{"formula": "NaYSn intermetallic", "sg": "P63/mmc, #194", "xc": "r2SCAN meta-GGA", "net spin moment [μB/atom]": 0.00}
{"formula": "ordered Mg0.8Zn0.2O", "sg": "I4/m, #87", "xc": "HSE06 hybrid DFT", "calculated band-gap energy [eV]": 5.21}
{"formula": "lead magnesium fluoride Pb2MgF6", "sg": "P3m1, #156", "xc": "r2SCAN+rVV10", "mean atomic volume [Å³ per atom]": 13.3}
{"formula": "thallium copper tin sulfide Tl2Cu2SnS4", "sg": "Ibam, #72", "xc": "LAK", "calculated E_g,dir − E_g (LAK) [eV]": 0.32}
{"formula": "LiZnN", "sg": "I-4", "xc": "r2SCAN meta-GGA", "crystallographic density D_x [g cm⁻³]": 4.89, "E_hull (compound itself excluded from the hull) [meV per atom]": 44, "cohesive energy per atom [eV atom⁻¹]": 2.96, "measured": "LiZnN (antifluorite type, F-43m): density 4.61 g/cm³"}
{"formula": "manganese cobalt iridium germanide MnCoIrGe", "sg": "F-43m, #216", "case": "transition: Curie", "xc": "PBE force theorem", "paramagnetic Curie temperature θ_p (force theorem) [K]": 906, "magnon bandwidth W (force theorem) [meV]": 455, "magnon stiffness calculated with the force theorem [meV Å²]": 660}
{"formula": "cesium potassium silver antimonide CsK2Ag3Sb2", "sg": "R-3m, #166", "xc": "HSE06 hybrid DFT", "net spin moment [μB/atom]": 0.00}
{"formula": "LaZnNS", "sg": "Cmc21, #36", "xc": "HSE06 hybrid DFT", "formation energy per atom [eV atom⁻¹]": -1.28}
{"formula": "lithium rhodium niobium oxide LiRh2NbO6", "sg": "C2/m, #12", "xc": "r2SCAN meta-GGA", "mean atomic volume [Å³ per atom]": 11.9}
{"formula": "NaH2BS3O12", "sg": "C2, #5", "xc": "G0W0@r2SCAN, before the exciton", "calculated QP gap E_g (G₀W₀, no e–h interaction) [eV]": 10.46}
{"formula": "NaNi3O6", "sg": "C2/m", "xc": "r2SCAN meta-GGA", "remark": "the magnetic order is undecided", "highest magnetic moment on any atom [Bohr magnetons]": 0.81, "μ_0M [T]": 0.00, "energy by which FM order is favored over the best competing order [meV per magnetic atom]": -1}
{"formula": "ytterbium tin oxide Yb4Sn2O", "sg": "I4/mmm, #139", "xc": "r2SCAN meta-GGA", "formation energy per atom [eV atom⁻¹]": -1.47}
{"formula": "lithium silver oxide LiAgO2", "sg": "P42/mmc, #131", "xc": "r2SCAN meta-GGA", "crystallographic density D_x [g cm⁻³]": 5.28, "E_hull (compound itself excluded from the hull) [meV per atom]": -8, "cohesive energy per atom [eV atom⁻¹]": 3.43}
{"formula": "KMo(CO3)2", "sg": "R-3, #148", "xc": "r2SCAN meta-GGA", "formation energy per atom [eV atom⁻¹]": -1.69}
{"formula": "K2MnS2", "sg": "Ibam", "xc": "GGA-PBE", "mean atomic volume [Å³ per atom]": 26.8, "measured": "volume 27.06 Å³/atom (diffraction)"}
{"formula": "cesium gold bromide Cs3Au2Br", "sg": "Cmcm, #63", "xc": "HSE06 hybrid DFT", "calculated E_g (direct) [eV]": 1.95}
{"formula": "K2AuBi intermetallic", "sg": "Cmcm, #63", "xc": "r2SCAN+rVV10", "crystallographic density D_x [g cm⁻³]": 5.87, "E_hull (compound itself excluded from the hull) [meV per atom]": -36, "cohesive energy per atom [eV atom⁻¹]": 2.54}
{"formula": "manganese fluoride MnF3", "sg": "Pnma, #62", "xc": "r2SCAN+U", "highest magnetic moment on any atom [Bohr magnetons]": 3.30, "μ_0M [T]": 0.89, "energy by which FM order is favored over the best competing order [meV per magnetic atom]": 7, "measured": "MnF3 (monoclinic, C2/c): ordered moment 4 μB (for Mn, 4.2 K)"}
{"formula": "Ir5Se6Br3", "sg": "P1", "xc": "r2SCAN+rVV10", "mean atomic volume [Å³ per atom]": 21.6}
{"formula": "wurtzite LiF", "sg": "P63mc, #186", "xc": "HSE06 hybrid DFT", "calculated band-gap energy [eV]": 10.03, "measured": "LiF (Fm-3m): band gap 14.2 eV"}
{"formula": "V6WRe intermetallic", "sg": "P4/mmm, #123", "xc": "r2SCAN meta-GGA", "mean atomic volume [Å³ per atom]": 13.7}
{"formula": "BaFeSb2", "sg": "P4/nmm", "xc": "GGA-PBE", "crystallographic density D_x [g cm⁻³]": 6.19, "E_hull (compound itself excluded from the hull) [meV per atom]": 111, "cohesive energy per atom [eV atom⁻¹]": 3.49, "density of states at the Fermi level [per eV per atom]": 0.19}
{"formula": "yttrium cobalt telluride Y6CoTe2", "sg": "P-62m, #189", "xc": "GGA-PBE", "crystallographic density D_x [g cm⁻³]": 5.88, "E_hull (compound itself excluded from the hull) [meV per atom]": 3, "cohesive energy per atom [eV atom⁻¹]": 4.57, "density of states at the Fermi level [per eV per atom]": 1.35}
{"formula": "cesium silver bromide CsAgBr2", "sg": "P4/nmm, #129", "xc": "r2SCAN+rVV10", "calculated band-gap energy [eV]": 2.43}
{"formula": "orthorhombic LuAlO3", "xc": "GGA-PBE", "calculated E_g (direct) [eV]": 5.63}
{"formula": "LiMnPO4", "sg": "Cmcm", "xc": "GGA-PBE", "net spin moment [μB/atom]": 0.00}
{"formula": "barium gold telluride BaAu2Te2", "sg": "Pnma, #62", "xc": "r2SCAN+rVV10", "formation energy per atom [eV atom⁻¹]": -0.83}
{"formula": "NiB2S2", "sg": "P-3m1", "xc": "GGA-PBE", "formation energy per atom [eV atom⁻¹]": 0.07}
{"formula": "rubidium manganese hydride Rb2MnH5", "sg": "P4/mmm, #123", "xc": "r2SCAN meta-GGA", "highest magnetic moment on any atom [Bohr magnetons]": 2.87, "μ_0M [T]": 0.00, "energy by which FM order is favored over the best competing order [meV per magnetic atom]": -83}
{"formula": "lithium manganese phosphide Li5Mn2P4", "sg": "I-4, #82", "xc": "r2SCAN meta-GGA", "crystallographic density D_x [g cm⁻³]": 2.32, "cohesive energy per atom [eV atom⁻¹]": 3.13, "density of states at the Fermi level [per eV per atom]": 0.261}
{"formula": "Ra3Cr2WO9", "sg": "R-3m", "xc": "r2SCAN+U+rVV10", "mean atomic volume [Å³ per atom]": 14.3}
{"formula": "lanthanum copper iron oxide La2CuFeO6", "sg": "P21/c, #14", "xc": "r2SCAN meta-GGA", "formation energy per atom [eV atom⁻¹]": -2.54}